DFT results

| crystal | space group | functional | result | measured |
|---|---|---|---|---|
| W₂ReSi₆ | Fmmm | r2SCAN, for its lowest face | surface energy γ 1.63 J/m2; work function 5.10 eV | - |
| ZrTaC₂ | R3̄m | r2SCAN, for its lowest face | surface energy γ 1.67 J/m2; work function 3.44 eV | - |
| Sc₈C₅F₃ | P4̄m2 | r2SCAN, for its lowest face | surface energy γ 1.17 J/m2; work function 2.72 eV | - |
| Ni₂Cu₇Be₈Sn | P4/nmm | r2SCAN, for its lowest face | surface energy γ 0.37 J/m2; work function 4.75 eV | - |
| Li₂Ni₂B | P4/mbm | r2SCAN, for its lowest face | surface energy γ 0.70 J/m2; work function 2.06 eV | - |
| HfSiSe | P4/nmm | r2SCAN+rVV10, for its lowest face | surface energy γ 0.36 J/m2; work function 4.81 eV | - |
| CsBaMnCrN₄ | Pbcm | r2SCAN, for its lowest face | surface energy γ 0.14 J/m2; ionization potential of the surface 1.10 eV | - |
| KSc21Te32 | P2/m | r2SCAN+rVV10, for its lowest face | surface energy γ 0.12 J/m2; ionization potential of the surface 4.81 eV | - |
| Na3Li3Cr2F12 | Ia-3d | r2SCAN+U, for its lowest face | surface energy γ 0.58 J/m2 | - |
| fluorite-type CoSi2 | Fm-3m | r2SCAN, for its lowest face | surface energy γ 1.67 J/m2; work function 5.24 eV | work function 4.77 eV (photoemission in ultrahigh vacuum) |
| KBa2Mo2ReO12 | C2/c | r2SCAN, for its lowest face | surface energy γ 0.21 J/m2; ionization potential of the surface 7.20 eV | - |
| rock-salt CeN | - | r2SCAN, for its lowest face | surface energy γ 0.90 J/m2; work function 1.47 eV | - |
| Ti₄MoB₂HTe | I4/mcm | r2SCAN, for its lowest face | surface energy γ 1.09 J/m2; work function 3.77 eV | - |
| Ta2W9As | P4/nmm | PBEsol, for its lowest face | surface energy γ 0.43 J/m2; work function 4.40 eV | - |
| NaSc₃₆As₃₂Te₈ | P3m1 | r2SCAN+rVV10, for its lowest face | surface energy γ 0.23 J/m2; work function 4.49 eV | - |